First-principles data

formula; space group; case; functional; result; experimental value
BaSr2O3; Immm; -; DD-r2SCANH; calculated smallest direct gap 4.662 eV; -
Ta2O5; C2/m; (100) biaxial strain, ε = +2%; DFT (PBEsol); volume 18.4 Å³/atom; unstrained Ta2O5 (Pmmm): volume 12.73 Å³/atom (diffraction)